## C2H8Cl2N4Te2Zn (P-1, no. 2)
r²SCAN+D3(BJ) results
ΔH_f: -0.4 eV atom⁻¹

## PdRu3V8 (P4/mmm, no. 123)
PBEsol results
ΔH_f: -0.2 eV atom⁻¹

## HgCdMgTe3 (C2221, no. 20)
PBEsol+D3(BJ) results
ΔH_f: -0.3 eV atom⁻¹

## Sn3NbS3Se5 (P3m1)
rev-vdW-DF2 results
ΔH_f: -0.5 eV atom⁻¹

## CaAg2GeSSe3 (P1)
r²SCAN results
remark: doubtful: it includes the strain energy of another functional's geometry
ΔH_f: -0.7 eV atom⁻¹

## Sc2S2Se (R-3m, no. 166)
r²SCAN results
remark: doubtful: it includes the strain energy of another functional's geometry
ΔH_f: -2.1 eV atom⁻¹

## NbTl2Br2I4 (I4/mmm, no. 139)
PBEsol results
ΔH_f: -0.8 eV atom⁻¹

## AlCuRu2 (P2/m, no. 10)
RPA@r²SCAN results
ΔH_f: -0.1 eV atom⁻¹

## AlGa2B2Sb5 (R3m, no. 160)
r²SCAN results
ΔH_f: 0.2 eV atom⁻¹

## niobium disulphide (C2/m, no. 12)
optB88-vdW results
remark: doubtful: it includes the strain energy of another functional's geometry
ΔH_f: -1.3 eV atom⁻¹
measured: NbS2 (phase not stated): formation enthalpy -356 kJ/mol (298.15 K)

## CuRuW2 (P4/mmm, no. 123)
PBEsol results
ΔH_f: 0.2 eV atom⁻¹

## Y2Pt10Al3Ga (Amm2)
optB88-vdW results
remark: doubtful: it includes the strain energy of another functional's geometry
ΔH_f: -1.0 eV atom⁻¹

## ordered Ba0.5Ca0.5SnO3 (P4/mmm, no. 123)
MS2 results
remark: doubtful: it includes the strain energy of another functional's geometry
ΔH_f: -2.4 eV atom⁻¹

## ordered PbS0.375Se0.5Te0.125 (P4/mmm, no. 123)
PET-OMat-S (machine-learned potential) results
ΔH_f: -0.5 eV atom⁻¹

## CuNbSe3 (R-3)
MS2 results
remark: doubtful: it includes the strain energy of another functional's geometry
ΔH_f: -0.5 eV atom⁻¹

## MoZr2SiC4 (P3m1, no. 156)
HSE06 results
remark: doubtful: it includes the strain energy of another functional's geometry
ΔH_f: 0.1 eV atom⁻¹

## Pd2BaSi (P63/mmc, no. 194)
TM results
remark: doubtful: it includes the strain energy of another functional's geometry
ΔH_f: -0.6 eV atom⁻¹

## ZrV2C (Cmcm)
PBEsol results
ΔH_f: -0.4 eV atom⁻¹

## InCu3AuAg (P-3m1, no. 164), P-3m1 order with 100% unlike pairs
r²SCAN+D3(BJ)-ATM+SOC results
ΔH_f: 0.0 eV atom⁻¹

## NaKRbSb (P-6m2, no. 187)
PBEsol results
ΔH_f: -0.4 eV atom⁻¹

## silicon(IV) sulfide (P63/mmc, no. 194)
r²SCAN+D4 results
ΔH_f: -0.2 eV atom⁻¹
measured: SiS2 (Ibam): formation enthalpy -250 kJ/mol (298 K, thermochemical tables)

## InZn2Sb2 (P-3m1, no. 164)
rMS-RPBEl results
remark: doubtful: it includes the strain energy of another functional's geometry
ΔH_f: 0.0 eV atom⁻¹

## Ca2RuCuO6 (R3)
r²SCAN results
remark: doubtful: it includes the strain energy of another functional's geometry
ΔH_f: -1.9 eV atom⁻¹

## Co6V5Si (Cmmm, no. 65)
PBEsol results
ΔH_f: -0.2 eV atom⁻¹